DFT results

- TiSiC<sub>2</sub> [P3m1]: MS2 (remark: doubtful) mean electron mass 0.31 m_e
- calcite-type GaBO<sub>3</sub> [R-3c]: vdW-DF-cx mean electron mass 0.54 m_e
- calcite CaCO3 [R-3c], at 20 GPa: DFT (PBE) (remark: doubtful) mean electron mass 1.69 m_e
- cubic CaF<sub>2</sub>, +2% isotropic strain within the (111) plane: DFT (PBEsol) mean electron mass 0.54 m_e
- ordered Sc<sub>0.5</sub>Ga<sub>0.5</sub>N [R-3m]: DFT-LDA mean electron mass 0.48 m_e
- AlB<sub>2</sub>N<sub>2</sub>P [I-4m2]: DFT (PBE) mean electron mass 0.36 m_e
- InAlPAs [Pmm2]: DFT (PBEsol) mean electron mass 0.10 m_e
- rock-salt MgSe [Fm-3m], +3% uniaxial strain along [110], other dimensions held: RPBE+D3+SOC mean electron mass 0.30 m_e
- ordered Sc<sub>0.5</sub>In<sub>0.5</sub>N [P4/nmm]: r2SCAN meta-GGA mean electron mass 0.35 m_e
- zinc blende BeTe, uniaxially strained by +2% along [111]: DFT (PBEsol) mean electron mass 0.34 m_e
- wurtzite CuCl: PW91 mean electron mass 0.23 m_e; vs measured: CuCl (cubic (Td), F-43m): electron mass 0.4 m_e (single crystal)
- delafossite CuAlO2 [R-3m]: DFT (PBEsol) mean electron mass 0.68 m_e
- YGaN2 [P3m1]: DFT (PBEsol) mean electron mass 0.14 m_e
- CuAu-type In<sub>0.5</sub>Ga<sub>0.5</sub>P, +2% isotropic strain within the (001) plane: DFT-LDA mean electron mass 0.08 m_e; vs measured: In0.5Ga0.5P (alloy, F-43m): electron mass 0.092 m_e (film, optically detected cyclotron resonance)
- rorisite (CaFCl) [P4/nmm], +1.5% isotropic strain within the (001) plane: DFT (PBEsol) mean electron mass 0.63 m_e
- zinc blende CdTe [F-43m], +0.5% isotropic strain within the (001) plane: WC mean electron mass 0.05 m_e; vs measured: unstrained CdTe (F-43m): electron mass 0.11 m_e (298 K)
- HgZnSSe [R3m]: r2SCAN+rVV10 (remark: doubtful: the gap is so narrow that the bands may be inverted) mean electron mass 0.04 m_e
- cubic CdF<sub>2</sub>, +2.4% isotropic strain within the (001) plane: MS2 mean electron mass 0.38 m_e; vs measured: unstrained CdF2 (Fm-3m): electron mass 0.4 m_e
- cubic BAs [F-43m], +1% biaxial strain in the (001) plane: DFT (PBEsol) mean electron mass 0.30 m_e
- GaBNP [P3m1], under biaxial strain of +3% in the (0001) plane, other dimensions fixed: DFT (PBEsol) (remark: doubtful: the gap is so narrow that the bands may be inverted) mean electron mass 0.22 m_e
- cristobalite-type BPO<sub>4</sub> [I-4]: r2SCAN meta-GGA mean electron mass 0.56 m_e
- hawleyite (CdS), +1.2% isotropic strain within the (001) plane: PBEsol+D3 mean electron mass 0.12 m_e; vs measured: unstrained CdS (phase not stated): electron mass 0.21 m_e (averaged effective mass)
- ordered Mg<sub>0.5</sub>Zn<sub>0.5</sub>Se [P6<sub>3</sub>mc]: GLLB-SC mean electron mass 0.16 m_e
- ZnSiN<sub>2</sub> [P3m1]: DFT-LDA mean electron mass 0.25 m_e
- KInTe<sub>2</sub> [I4/mcm]: DFT-LDA mean electron mass 0.25 m_e
- ordered K<sub>0.75</sub>Li<sub>0.25</sub>I [Pm-3m]: PBE+D3(BJ) mean electron mass 0.38 m_e
- BaAlGeH [P3m1], under biaxial strain of +2% in the (0001) plane, other dimensions fixed: DFT (PBEsol) mean electron mass 0.24 m_e
- AlBN<sub>2</sub> [P-4m2], -1% isotropic strain within the (110) plane: DFT (PBE) mean electron mass 0.42 m_e
- fluorite-type BaF<sub>2</sub>: GLLB-SC mean electron mass 0.52 m_e
- HfSiC<sub>2</sub> [P3m1], uniaxially strained by +3% along [1-100]: DFT-LDA mean electron mass 0.31 m_e
- scheelite-type SrMoO4 [I41/a]: DFT (PBEsol) mean electron mass 2.34 m_e
- zinc blende BP [F-43m], 5 GPa: DFT (PBEsol) mean electron mass 0.31 m_e; vs measured: BP (zincblende, F-43m) at ambient pressure: electron mass 0.67 m_e (300 K)